| Formula | Space group | Method | Result | observed |
|---|---|---|---|---|
| BaGa2GeSe6 | P1, no. 1 | hybrid DFT (HSE06) | calculated band gap 2.8 eV | BaGa2GeSe6 (alloy, R3): band gap = 2.22 eV |
| scandium aluminum silicide (ScAlSi) | Cmmm, no. 65 | DFT (r2SCAN) | E_f -0.4 eV per atom | - |
| B2 ScPt | - | DFT (r2SCAN) | incompressibility 151 GPa | - |
| iron titanium oxide (FeTiO3) | P1, no. 1 | r2SCAN+U | E_f -2.5 eV per atom | FeTiO3 (R-3): formation enthalpy = -295.55 kcal/mol (298 K) |
| potassium strontium lanthanum telluride (KSr2LaTe4) | P21/m, no. 11 | r2SCAN+rVV10 | net spin moment 0.0 μB/atom | - |
| lanthanum yttrium sulfide (LaYS3) | Cmcm, no. 63 | hybrid DFT (HSE06) | calculated band gap 1.6 eV | LaYS3 (P21/m): band gap = 2.0 eV (at an unstated temperature) |
| CdAsO2Cl | P21, no. 4 | HSE06+D3 | mean atomic volume 17 Å³ per atom | - |
| iron chromium oxide (Fe3Cr7O16) | P1, no. 1 | r2SCAN+U | net spin moment 0.5 μB/atom | - |
| K2BC3N3 | P-62m | DFT (r2SCAN) | calculated density 1.72 g/cm3; energy relative to competing phases 371 meV/atom; crystal binding energy relative to isolated atoms 5.28 eV per atom | K2BC3N3 (orthorhombic): density = 1.749 g/cm³ (150 K, calculated from X-ray cell) |
| Lu-Mn-Fe compound Lu2Mn3Fe | R-3m, no. 166 | DFT (r2SCAN) | net spin moment 0.0 μB/atom | - |
| NiSBr | Pmmn, no. 59 | r2SCAN+rVV10 | mean atomic volume 20 Å³ per atom | - |
| sodium chromium sulfide (Na2CrS2) | Cmc21, no. 36 | DFT (r2SCAN) | calculated density 2.60 g/cm3; energy relative to competing phases 90 meV/atom; crystal binding energy relative to isolated atoms 3.41 eV per atom | - |
| PbGe7Te8 | R3m | r2SCAN+rVV10 | net spin moment 0.0 μB/atom | - |
| sodium nickel aluminum oxide (NaNiAlO4) | P2/m, no. 10 | r2SCAN+rVV10 | net spin moment 0.0 μB/atom | - |
| barium cadmium arsenide (BaCdAs) | C2/m, no. 12 | DFT (r2SCAN) | calculated minimum direct band gap 0.83 eV | - |
| neodymium manganese palladium germanide (NdMnPdGe2) | I-4m2, no. 119 | DFT (r2SCAN) | E_f -0.8 eV per atom | - |
| Mn2Ni3Ge | P63/mmc | r2SCAN+rVV10 | net spin moment 0.0 μB/atom | - |
| calcium ruthenium silicide (CaRu2Si) | R-3m, no. 166 | DFT (r2SCAN) | E_f -0.3 eV per atom | - |
| MnFe3Rh4 | Im-3m | DFT (r2SCAN) | net spin moment 2.3 μB/atom | - |
| BaSrCd(CN)6 | P1, no. 1 | DFT (r2SCAN) | calculated density 2.65 g/cm3; energy relative to competing phases 344 meV/atom; crystal binding energy relative to isolated atoms 5.46 eV per atom | - |
| ZrTlGeTe | P4/nmm | DFT (r2SCAN) | calculated density 8.39 g/cm3; energy relative to competing phases 21 meV/atom; crystal binding energy relative to isolated atoms 4.15 eV per atom; density of states at the Fermi level 0.32 per eV per atom | - |
| MnGeTe3 | C2/m, no. 12 | DFT (r2SCAN) | E_f -0.3 eV per atom | - |
| Ba-Sr-Zn compound Ba9Sr40Zn26 | P2/m, no. 10 | DFT (PBEsol) | E_f -0.1 eV per atom | - |
| jacutingaite (HgPt2Se3) | - | DFT (r2SCAN) | Se p contribution to the DOS at the Fermi level 41 % | - |
| ThZr2SbO4 | P4/mmm | DFT (r2SCAN) | net spin moment 0.0 μB/atom | - |
| Gd-Pd-In compound GdPdIn | P-62m, no. 189 | DFT (r2SCAN) | calculated density 9.43 g/cm3; energy relative to competing phases -51 meV/atom; crystal binding energy relative to isolated atoms 4.37 eV per atom; density of states at the Fermi level 0.56 per eV per atom | - |
| SiH3F3·H2O | P21 | DFT (r2SCAN) | calculated density 1.61 g/cm3; energy relative to competing phases 191 meV/atom; crystal binding energy relative to isolated atoms 3.65 eV per atom | - |
| potassium silver calcium fluoride (KAgCaF6) | R-3, no. 148 | DFT (r2SCAN) | E_f -2.6 eV per atom | - |
| BaMn2As2O | P4/mmm, no. 123 | DFT (r2SCAN) | calculated density 6.03 g/cm3; energy relative to competing phases 82 meV/atom; crystal binding energy relative to isolated atoms 4.10 eV per atom; density of states at the Fermi level 0.31 per eV per atom | - |
| La-Cd-In-Bi compound La2Cd7In2Bi9 | Cm, no. 8 | DFT (r2SCAN) | calculated density 7.82 g/cm3; energy relative to competing phases 57 meV/atom; crystal binding energy relative to isolated atoms 2.27 eV per atom; density of states at the Fermi level 0.21 per eV per atom | - |
| YbNi2 | Fd-3m | DFT (r2SCAN) | largest atom-resolved magnetic moment 0.27 Bohr magnetons; saturation magnetization 0.17 T; absolute value of the spin polarization at EF 70 %; min(E_non-FM) − EFM 5 meV per magnetic atom | - |
| lanthanum yttrium gallium oxide (LaY2GaO6) | P21, no. 4 | DFT (r2SCAN) | mean atomic volume 14 Å³ per atom | - |